DFT results

With r2SCAN, we obtain for ordered Sc0.75Al0.25N (Pmmm) (+1.5% biaxial strain in the (100) plane) a V/N of 11 A^3/atom.

Calculations on ordered Si0.5Sn0.5 (Imm2) (+2.4% biaxial strain in the (001) plane) with PBE yield a V/N of 29 A^3/atom.

With MACE-MPA-0 (machine-learned potential), we obtain for thortveitite-type In2Si2O7 a V/N of 12 A^3/atom. Experiment gives it a volume of 11.89 Å³/atom (300 K, diffraction).

With PBE, we obtain for GaAl2Sb2As (P3m1) a V/N of 28 A^3/atom.

Calculations on Ga5P2As3 (Imm2) (-1% uniaxial strain along [010]) with GFN1-xTB (tight binding) yield a V/N of 23 A^3/atom.

With PET-MAD-S 1.6 (machine-learned potential), we obtain for PbSi2Ge3 (F222) a V/N of 25 A^3/atom.

With MACE-MPA-0 (machine-learned potential), we obtain for HfO2 (Pbcn) (at 6 GPa) a V/N of 12 A^3/atom. Experiment gives HfO2 (P21/c) at ambient pressure a volume of 11.53 Å³/atom (diffraction).

Calculations on HgInGaTe4 (C2) with PBEsol yield a V/N of 33 A^3/atom.

With LDA, we obtain for ordered Mg0.5Cd0.5SnO2 (P4mm) a V/N of 16 A^3/atom.

With PBE, we obtain for Pb2SnTiO6 (Pmm2) (+1.6% biaxial strain in the (001) plane) a V/N of 15 A^3/atom.

With MEAM (force field), we obtain for 4H-SiC (-2% uniaxial strain along [0001]) a V/N of 10 A^3/atom. In the lab, unstrained SiC (R3m) shows a volume of 10.33 Å³/atom (diffraction).

With PET-MAD-S 1.6 (machine-learned potential), we obtain for PdAuAgBi (R-3m) (at 5 GPa) a V/N of 19 A^3/atom.

With MACE-MPA-0 (machine-learned potential), we obtain for V6GaGe (Pm-3) a V/N of 13 A^3/atom.

With PBE+D3(BJ), we obtain for Mo3TaS8 (P-6m2) a V/N of 18 A^3/atom.

With PBEsol, we obtain for In2Al3P2As3 (R3m) (at 2 GPa) a V/N of 23 A^3/atom.

Calculations on MgCoO2 (Pmc2_1) with rigid-ion Morse (force field) (remark: not the ground state) yield a V/N of 12 A^3/atom.

With GFN1-xTB (tight binding), we obtain for Pb4SnSe5 (I4/mmm) (-1% biaxial strain in the (001) plane) a V/N of 25 A^3/atom.

With r2SCAN, we obtain for ordered Ta0.5Nb0.5N (P4/mmm) a V/N of 11 A^3/atom.

Calculations on ordered Al0.5In0.5BSb2 (P222) with PBEsol yield a V/N of 21 A^3/atom.

With PBEsol, we obtain for Fe2PtPdNi4 (Pmmm) (-1% biaxial strain in the (001) plane) a V/N of 12 A^3/atom.

Calculations on In2AlAsSb2 (Imm2) (at 4.5 GPa) with PBE yield a V/N of 29 A^3/atom.

With CHGNet 0.3.0 (machine-learned potential), we obtain for NiAs-type FeTe a V/N of 18 A^3/atom. Measurements on FeTe (P63/mmc) find a volume of 17.67 Å³/atom (diffraction).

With PBEsol, we obtain for SmNiFeGa2 (I-4m2) (remark: not the ground state) a V/N of 17 A^3/atom.

Calculations on L10 NiFe (P4/mmm) with SevenNet-0 (machine-learned potential) yield a V/N of 11 A^3/atom. Measurements on NiFe (P4/mmm) find a volume of 11.49 Å³/atom (diffraction).

Calculations on Au3AgSn4 (R3) (+0.5% biaxial strain in the (0001) plane) with PET-OMAD-S (machine-learned potential) yield a V/N of 21 A^3/atom.

Calculations on BeCdNI (P3m1) (at 5 GPa) with PBE yield a V/N of 19 A^3/atom.

Calculations on ordered Hf0.25Zr0.75O2 (P-4m2) (+2.25% biaxial strain in the (100) plane) with PBEsol yield a V/N of 11 A^3/atom.

Calculations on Hf2SiN4 (Pm) with LDA yield a V/N of 14 A^3/atom.

Calculations on wurtzite BN (-0.8% biaxial strain in the (11-20) plane) with PBEsol yield a V/N of 6 A^3/atom. In experiments on unstrained BN (F-43m), the volume is 5.91 Å³/atom (diffraction).

With PBEsol+D3(BJ), we obtain for MgAg2In (Fm-3m) a V/N of 17 A^3/atom.

Calculations on Os2Si3 (Pbcn) (+3% biaxial strain in the (001) plane) with PBEsol yield a V/N of 15 A^3/atom. Experiment gives unstrained Os2Si3 (Pbcn) a volume of 13.74 Å³/atom (diffraction).

With PET-MAD-S 1.6 (machine-learned potential), we obtain for ordered Ga0.5Al0.5As (P3m1) a V/N of 23 A^3/atom.